Computed values

In₅P₂As₃ [#160] by r2SCAN -> volume 27.4 Å^3/atom
cubic potassium niobate, -0.75% isotropic strain within the (110) plane by SevenNet-0+D3(BJ) (machine-learned potential) -> volume 13.0 Å^3/atom; vs experiment: unstrained KNbO3 (P4mm): volume = 12.98 Å³/atom (diffraction)